Sn3Na4S8 in C2/c, no. 15 | r2SCAN+rVV10 | bulk modulus: 33 GPa
V2CoF9 in P-3m1, no. 164 | r2SCAN | bulk modulus: 103 GPa
Co2Sc in Fd-3m, no. 227, no spin | r2SCAN | bulk modulus: 177 GPa
zinc-blende CuCl in F-43m, no. 216 | r2SCAN | bulk modulus: 57 GPa [experiment: bulk modulus = 39.3 GPa (sphalerite)]
RuWTa2 in Fm-3m, no. 225 | r2SCAN | bulk modulus: 268 GPa
V3O10As in P-4, no. 81 | r2SCAN+U | bulk modulus: 37 GPa
NaRbS in P4/nmm, no. 129 | r2SCAN+rVV10 | bulk modulus: 26 GPa
chalcopyrite AlCuSe2 | r2SCAN | bulk modulus: 72 GPa [experiment: bulk modulus = 84 GPa (chalcopyrite)]
NiFe3Si in R3m, no. 160 | r2SCAN | bulk modulus: 207 GPa
C2H6TeSBr4 in P-1 | r2SCAN+rVV10 | bulk modulus: 11 GPa
cubic perovskite SrFeO3 in Pm-3m | r2SCAN | bulk modulus: 156 GPa [experiment: bulk modulus = 146 GPa]
AlZn3Ti4 in Pmmm, no. 47 | r2SCAN | bulk modulus: 115 GPa